Calculated properties

Task: estimate the PBEsol result for In2Te5 (I4/m).
Answer: hole mass (harmonic mean over directions) 0.290 m_e

Q: What does rev-vdW-DF2 give for trigonal WNbSe<sub>2</sub>Te<sub>2</sub> (P3m1) (+1.2% axial strain in the [1-100] direction)?
A: The lattice constant a is 3.517 Å, the lattice constant c is 13.38 Å, the density is 8.049 g/cm³, the mean distance to the nearest neighbour is 2.644 Å, the shortest distance from Te to its first shell of neighbours is 2.739 Å and the longest distance from Te to its first shell of neighbours is 2.804 Å.

Task: estimate the PBE result for orthorhombic Mo<sub>3</sub>W<sub>3</sub>B<sub>2</sub>P<sub>2</sub> (Amm2).
Answer: density of states within about 0.2 eV of the Fermi level 0.547 states/eV per atom

Q: What does PW91 give for tetragonal Ga<sub>2</sub>FeRu (P4/mmm) (6 GPa) (remark: doubtful)?
A: The net magnetic moment is 0.26 μB per atom.

Q: What does PBE give for TeMo3O12 (Pm) (remark: doubtful)?
A: The density of states within about 0.4 eV of the Fermi level is 0.124 states/eV per atom.

Q: What does MACE-MPA-0 (machine-learned potential) give for Ga5Al3P4As4 (R3m) (-1% biaxial strain in the (10-10) plane)?
A: The volume is 21.9 Å³ per atom.

Q: What does PBEsol give for orthorhombic SnHfGa<sub>2</sub>Cu<sub>2</sub>O<sub>8</sub> (Imm2) (using the Cu<sub>2</sub>In<sub>2</sub>HfSnO<sub>8</sub> cell parameters)?
A: The net magnetic moment is 0.03 μB per atom.

Task: estimate the MACE-MPA-0 (machine-learned potential) result for trigonal HgCd<sub>5</sub>Se<sub>6</sub> (P-3m1).
Answer: formation energy -0.41 eV per atom

Task: estimate the GW (G0W0@PBE) result for tetragonal TaScO<sub>4</sub> (P-4m2) (4 GPa).
Answer: theoretical band gap 3.81 eV

Task: estimate the TPSS result for L12 Sn<sub>3</sub>La.
Answer: volume 27.2 Å³ per atom
As measured, it has a volume of 27.34 Å³/atom (diffraction).

Q: What does PBEsol give for rhombohedral Sn<sub>2</sub>ZrAg<sub>2</sub>Sr (R3m) ((0001) plane strained biaxially by +1.6%, remaining dimensions unchanged)?
A: The mean distance to the nearest neighbour is 2.810 Å, the shortest distance from Sr to its first shell of neighbours is 3.016 Å and the longest distance from Sr to its first shell of neighbours is 3.509 Å.

Q: What does HSE06@PBE give for cubic RbBr (Pm-3m) (strained +2.25% in shear between [001] and [110])?
A: The theoretical band gap is 5.66 eV.
When unstrained RbBr (Fm-3m) is measured, the band gap is 7.2 eV.

Q: What does LDA give for trigonal ordered In<sub>0.75</sub>Ga<sub>0.25</sub>Se (P3m1)?
A: The theoretical smallest direct gap is 0.245 eV.

Q: What does PET-OMAD-S (machine-learned potential) give for monoclinic BaPO<sub>3</sub> (P2<sub>1</sub>/c) (+3% axial strain in the [100] direction)?
A: The energy relative to the unstrained cell is 1.988 meV/atom and the uniaxial stress, positive in tension is 1.235 GPa.

Task: estimate the PBE+D3(BJ) result for AlN.
Answer: bulk modulus 202 GPa
Experimentally, it has a bulk modulus of 210 GPa (wurtzite, 300 K).

Q: What does MACE-MPA-0 (machine-learned potential) give for Mg7Ta (Fm-3m)?
A: The bulk modulus is 51 GPa.

Q: What does SevenNet-l3i5 (machine-learned potential) give for monoclinic ordered W<sub>0.25</sub>Mo<sub>0.75</sub>Si<sub>2</sub> (C2/m)?
A: The lowest optical phonon at the zone centre (negative if imaginary) is 90.48 cm⁻¹.

Q: What does PBE give for rhombohedral NbKO<sub>3</sub> (remark: without LO-TO splitting)?
A: The highest zone-center phonon frequency is 586 cm⁻¹.
Experimentally, NbKO3 (R3m) has a highest zone-centre phonon of 600 cm⁻¹ (A1(TO) frequency).

Q: What does RPBE give for rhombohedral YTlS<sub>2</sub> (R-3m)?
A: The hole mass (harmonic mean over directions) is 0.391 m_e.

Task: estimate the PBEsol result for berlinite (AlPO4) (P3221) (-1.5% uniaxial strain along [11-20]).
Answer: volume 13.1 Å³ per atom
Experiment gives unstrained AlPO4 (P3221) a volume of 12.88 Å³/atom (298 K, diffraction).

Task: estimate the PBEsol result for MnNi (Amm2) (+3% uniaxial strain along [010]).
Answer: longest distance from Mn to its first shell of neighbours 2.583 Å and mean transverse strain -0.772 %

Q: What does PET-OMat-S+D3(BJ) (machine-learned potential) give for trigonal ordered MoS<sub>0.5</sub>Se<sub>1.5</sub> (P-3m1) (biaxially strained by -1.6% in the (0001) plane)?
A: The volume is 18.7 Å³ per atom.

Q: What does GW (G0W0@PBE) give for trigonal AuKSeO<sub>6</sub> (P312)?
A: The theoretical band gap is 2.88 eV.

Task: estimate the HSE06 result for trigonal Zn<sub>3</sub>CdS<sub>2</sub>Se<sub>2</sub> (P3m1).
Answer: theoretical smallest direct gap 2.275 eV

Task: estimate the PBEsol result for rhombohedral Bi<sub>2</sub>LiRbO<sub>6</sub> (R32).
Answer: volume 14.0 Å³ per atom

Task: estimate the PET-OMat-S (machine-learned potential) result for monoclinic Ni<sub>3</sub>PtGe<sub>4</sub> (Pm) (biaxially strained by +4.5% in the (001) plane).
Answer: volume 15.0 Å³ per atom

Task: estimate the PBE+D3(BJ) result for trigonal TiS<sub>2</sub> (P-3m1).
Answer: volume 17.9 Å³ per atom
In experiments on it, the volume is 18.96 Å³/atom (diffraction).

Task: estimate the PBEsol result for cubic ordered Mg<sub>0.75</sub>Cd<sub>0.25</sub>O (Pm-3m) (6 GPa) (remark: without LO-TO splitting).
Answer: highest zone-center phonon frequency 603 cm⁻¹

Q: What does WC give for hexagonal Li<sub>3</sub>As (P6<sub>3</sub>/mmc)?
A: The bulk modulus is 38 GPa.

Q: What does PBEsol give for Sn2CSe6 (C222) (at 1.5 GPa)?
A: The lattice constant a is 6.108 Å, the lattice constant b is 12.80 Å, the lattice constant c is 7.163 Å, the density is 4.289 g/cm³, the mean distance to the nearest neighbour is 2.231 Å and the shortest distance from Se to its first shell of neighbours is 1.976 Å.

Q: What does HSE06 give for rock-salt NaF (Fm-3m)?
A: The theoretical band gap is 8.20 eV.
In the lab, it shows a band gap of 11.5 eV.

Task: estimate the optB86b-vdW result for Cd2AsCl (P3m1) (+2% biaxial strain in the (0001) plane, other dimensions held).
Answer: energy relative to the unstrained cell 6.064 meV/atom and mean in-plane stress, positive in tension 1.837 GPa